Simulation summary

At the HSE level, Cu₂CdSiSeTe₃ (Cm) shows a mean atomic volume of 26.8 Å3/atom.

According to SevenNet-0 (machine-learned potential), Zr₂Mo₃Al (R3̄m) has a mean atomic volume of 18.2 Å3/atom.

At the r²SCAN level, NaK2Cl3 (I4/mmm) shows a mean atomic volume of 28.4 Å3/atom.

According to HSE, BaAuSnGe₂ (I4mm) has a mean atomic volume of 24.7 Å3/atom.

According to r²SCAN, Sc₉Hf₂Zr (Immm) has a mean atomic volume of 23.9 Å3/atom.

At the DFT-LDA level, LiHSe (Ama2) shows a mean atomic volume of 16.6 Å3/atom.

At the PET-OMat-S (machine-learned potential) level, chalcopyrite copper gallium selenide (-0.5% biaxial strain in the (100) plane) shows a mean atomic volume of 22.5 Å3/atom. Experimentally, unstrained CuGaSe2 (I-42d) has a volume of 21.76 Å³/atom (293 K, diffraction).

At the r²SCAN level, BeZn₃Te₄ (P4̄3m) (+0.75% biaxial strain in the (111) plane) shows a mean atomic volume of 27.3 Å3/atom.

At the GGA-PBEsol level, MgLu₂HfO₆ (R3) shows a mean atomic volume of 12.3 Å3/atom.

At the r2SCAN+rVV10 level, ZrTiPbO₂ (Cmcm) shows a mean atomic volume of 15.6 Å3/atom.

At the r²SCAN level, MgMnNi₄Au₂N₂ (I4/mmm) (-2% biaxial strain in the (100) plane) (remark: not the ground state) shows a mean atomic volume of 11.5 Å3/atom.

According to SCAN, WMnCrAl (F4̄3m) has a mean atomic volume of 12.9 Å3/atom.

At the HSEsol level, TiPtGe (P6̄m2) shows a mean atomic volume of 14.8 Å3/atom.

According to GGA-PBEsol, Zn2GeSiN4 (I-42m) has a mean atomic volume of 10.7 Å3/atom.

According to vdW-DF3-opt1, ordered Ba₀.₇₅Sr₀.₂₅ (P6̄m2) has a mean atomic volume of 55.1 Å3/atom.

At the r²SCAN level, Z phase (TaCrN) shows a mean atomic volume of 11.0 Å3/atom.